[PBEsol+D3(BJ)] PbSi2C3 (Imm2), +1.6% uniaxial strain along [010] (remark: doubtful): hole mass (harmonic mean over directions) = 0.876 m_e
[DFT (PBE)] trigonal InB2AlN4 (P3m1): hole mass (harmonic mean over directions) = 0.614 m_e
[GFN1-xTB (tight binding)] W2Se3S, sheet, strained +0.5% along both in-plane axes: hole mass (harmonic mean over directions) = 0.777 m_e, energy relative to the unstrained cell = 0.599 meV/atom, mean in-plane stress, positive in tension = 0.619 N/m
[DFT (PBEsol)] orthorhombic Ti2HfBa3O9 (Amm2), -2.4% [001] uniaxial strain (remark: doubtful): hole mass (harmonic mean over directions) = 1.262 m_e
[DFT (PBEsol)] rhombohedral WZrLi2O6 (R3): hole mass (harmonic mean over directions) = 2.314 m_e
[r2SCAN meta-GGA] Bi6SSe4Te4, sheet (remark: doubtful): hole mass (harmonic mean over directions) = 0.386 m_e
[DFT (PBE)] Cd3Mg4S4Se3 (R3m): hole mass (harmonic mean over directions) = 0.450 m_e
[DFT (PBEsol)] Sn3GeSi2N8 (Pm) (remark: doubtful): hole mass (harmonic mean over directions) = 2.563 m_e
[DFT-LDA] trigonal CdPbTe2 (P3m1), at 1.5 GPa: hole mass (harmonic mean over directions) = 0.371 m_e
[rev-vdW-DF2] tetragonal GaAlCdS4 (I-4), -3% (110) biaxial strain, out-of-plane dimension fixed: hole mass (harmonic mean over directions) = 0.456 m_e, energy relative to the unstrained cell = 12.96 meV/atom, mean in-plane stress, positive in tension = -3.453 GPa
[DFT (PBEsol)] tetragonal BiNaS2 (I41/amd), +3% (001) biaxial strain: hole mass (harmonic mean over directions) = 0.196 m_e, energy relative to the unstrained cell = 18.75 meV/atom, mean in-plane stress, positive in tension = 4.042 GPa
[DFT (PBE)] NaLiAl2O4 (C2/m) (remark: doubtful): hole mass (harmonic mean over directions) = 2.381 m_e
[DFT (PBE)] monoclinic Zn6SSe5 (Cm): hole mass (harmonic mean over directions) = 0.241 m_e
[DFT (PBE)] orthorhombic Zr2PbBaO6 (Pmm2), +0.8% [001] uniaxial strain (remark: doubtful): hole mass (harmonic mean over directions) = 1.764 m_e
[DFT (PBEsol)] orthorhombic Zr3HfO8 (Pmm2) (remark: doubtful): hole mass (harmonic mean over directions) = 1.724 m_e
[DFT (PBEsol)] monoclinic BiNa6SbO8 (P2), -1.5% (100) biaxial strain (remark: doubtful): hole mass (harmonic mean over directions) = 4.342 m_e
[r2SCAN meta-GGA] cubic Al6Cd4O12S (I-43m) (remark: doubtful): hole mass (harmonic mean over directions) = 5.774 m_e
[WC] tetragonal NbScSr2O6 (I4/m), -1.5% [100] uniaxial strain (remark: doubtful): hole mass (harmonic mean over directions) = 2.185 m_e
[PBEsol+D3(BJ)-ATM] tetragonal TiSi3O8 (P-4m2) (remark: doubtful): hole mass (harmonic mean over directions) = 1.526 m_e
[revTPSS] β-CdH2O2: hole mass (harmonic mean over directions) = 1.120 m_e
[TPSS] orthorhombic ZnSiN2 (Pna21), +1% (001) biaxial strain: hole mass (harmonic mean over directions) = 1.104 m_e
[PBE+D3(BJ)] Sn4SiSe10 (P-3m1) (remark: doubtful: the gap is so narrow that the bands may be inverted): hole mass (harmonic mean over directions) = 0.701 m_e
[PBEsol+U] goethite (HFeO2) (Pnma), +1% biaxial strain in the (010) plane: hole mass (harmonic mean over directions) = 1.381 m_e, largest spin moment on one atom = 4.167 μB; vs experimental value: HFeO2 (Pnma): ordered moment = 3.64 μB (for Fe, at 65 K, by neutron diffraction, on a powder)
[DFT (PBEsol)] HgSO4 (Pmn21) (remark: doubtful): hole mass (harmonic mean over directions) = 1.559 m_e